{"formula": "TiRuAgAl", "sg": "No. 119", "xc": "r²SCAN+SOC", "electronic DOS in a window of about ±0.4 eV centered on the Fermi energy [states/eV per atom]": 0.696}
{"formula": "HfTe", "sg": "No. 187", "xc": "rev-vdW-DF2", "electronic DOS in a window of about ±0.4 eV centered on the Fermi energy [states/eV per atom]": 0.201}
{"formula": "Mn4GaAl3", "sg": "No. 47", "case": "Va_Mn^× center (next to 8 Al and 4 Mn), supercell of 32 atoms", "xc": "HSE06", "electronic DOS in a window of about ±0.4 eV centered on the Fermi energy [states/eV per atom]": 0.362, "spin polarization P close to the Fermi level [%]": -35.74, "cell spin magnetic moment [μB]": 51.94, "largest single-site spin moment (m_max) [μB]": 3.840}
{"formula": "Ta4AlC3 MAX phase", "case": "Zr_Al center, doped with 25% zirconium", "xc": "TPSS", "electronic DOS in a window of about ±0.4 eV centered on the Fermi energy [states/eV per atom]": 0.361}
{"formula": "Ni2AuAgSn4", "sg": "No. 12", "xc": "AM05", "electronic DOS in a window of about ±0.4 eV centered on the Fermi energy [states/eV per atom]": 0.450}
{"formula": "CuSeO4", "sg": "Pnma", "xc": "r²SCAN", "electronic DOS in a window of about ±0.4 eV centered on the Fermi energy [states/eV per atom]": 0.042, "spin polarization P close to the Fermi level [%]": -96.79, "largest single-site spin moment (m_max) [μB]": 0.729, "expt.": "ordered moment = 0.9 μB (for Cu, give or take 0.1, at 7.2 K, by neutron diffraction, on a powder)"}
{"formula": "Mg5Ag2Zn", "sg": "No. 55", "xc": "BEEF-vdW", "electronic DOS in a window of about ±0.4 eV centered on the Fermi energy [states/eV per atom]": 0.298}
{"formula": "Ti2NbTa2C5", "sg": "R-3m", "case": "neutral Ta vacancy, 40-atom cell", "xc": "r²SCAN", "electronic DOS in a window of about ±0.4 eV centered on the Fermi energy [states/eV per atom]": 0.255}
{"formula": "Pt5GaP", "sg": "No. 123", "xc": "r²SCAN+SOC", "electronic DOS in a window of about ±0.4 eV centered on the Fermi energy [states/eV per atom]": 0.212}
{"formula": "La2Rh3AlSi4", "sg": "P-4m2", "case": "neutral Si vacancy (site 2 of 3), 30-atom cell", "xc": "GGA-PBEsol", "remark": "doubtful: the average over energy may be far from the value at the Fermi level itself, and can even change the other way", "electronic DOS in a window of about ±0.4 eV centered on the Fermi energy [states/eV per atom]": 0.572}
{"formula": "Ti3Sn", "sg": "Pm-3m", "case": "Na substituting for Sn, 1 in 8", "xc": "HSE06", "electronic DOS in a window of about ±0.4 eV centered on the Fermi energy [states/eV per atom]": 0.862}
{"formula": "NaRuBi2O6", "sg": "No. 146", "xc": "HSE06", "electronic DOS in a window of about ±0.4 eV centered on the Fermi energy [states/eV per atom]": 0.317}
{"formula": "Mg4La2RhAg", "sg": "Amm2", "case": "neutral Ag interstitial, 32-atom cell", "xc": "GGA-PBEsol", "remark": "doubtful: a label or description may not fit the structure that was computed", "electronic DOS in a window of about ±0.4 eV centered on the Fermi energy [states/eV per atom]": 0.583}
{"formula": "PdAu2Zn5", "sg": "No. 12", "xc": "optB88-vdW", "electronic DOS in a window of about ±0.4 eV centered on the Fermi energy [states/eV per atom]": 0.234}
{"formula": "Fe6Pt5Ni", "sg": "No. 71", "xc": "r²SCAN", "electronic DOS in a window of about ±0.4 eV centered on the Fermi energy [states/eV per atom]": 0.596, "spin polarization P close to the Fermi level [%]": -48.43, "largest single-site spin moment (m_max) [μB]": 3.148}
{"formula": "ScFe2SiC", "sg": "No. 63", "xc": "HSE06", "electronic DOS in a window of about ±0.4 eV centered on the Fermi energy [states/eV per atom]": 0.424}
{"formula": "FePtNi2", "sg": "No. 6", "xc": "r²SCAN", "electronic DOS in a window of about ±0.4 eV centered on the Fermi energy [states/eV per atom]": 0.766, "spin polarization P close to the Fermi level [%]": -59.93, "largest single-site spin moment (m_max) [μB]": 3.259}
{"formula": "TlInCuCl2Br2", "sg": "No. 63", "xc": "LDA+U", "electronic DOS in a window of about ±0.4 eV centered on the Fermi energy [states/eV per atom]": 0.445}
{"formula": "2H-TaS2", "sg": "P63/mmc", "xc": "rVV10", "electronic DOS in a window of about ±0.4 eV centered on the Fermi energy [states/eV per atom]": 0.653}
{"formula": "WMo4Ge10", "sg": "No. 69", "case": "Si_Ge center (next to 5 Ge, 2 Mo and 3 W), 1/30 substitution", "xc": "r²SCAN+SOC", "electronic DOS in a window of about ±0.4 eV centered on the Fermi energy [states/eV per atom]": 0.204}
{"formula": "TiW3", "sg": "No. 225", "case": "Va_Ti^× center, supercell of 32 atoms", "xc": "r²SCAN", "electronic DOS in a window of about ±0.4 eV centered on the Fermi energy [states/eV per atom]": 0.744}
{"formula": "Ba3Co4Ge4", "sg": "No. 217", "case": "Co_i^× center, supercell of 33 atoms", "xc": "r²SCAN", "remark": "doubtful: a missing or small moment may come from starting with too little spin, or none", "electronic DOS in a window of about ±0.4 eV centered on the Fermi energy [states/eV per atom]": 0.751}
{"formula": "La2Rh2In", "sg": "No. 64", "xc": "SOGGA", "electronic DOS in a window of about ±0.4 eV centered on the Fermi energy [states/eV per atom]": 0.746}
{"formula": "Pt2Ni2Cu2Al9", "sg": "P-3m1", "case": "neutral Al vacancy (next to 6 Al, 4 Cu and 1 Pt), 45-atom cell", "xc": "r²SCAN", "electronic DOS in a window of about ±0.4 eV centered on the Fermi energy [states/eV per atom]": 0.227}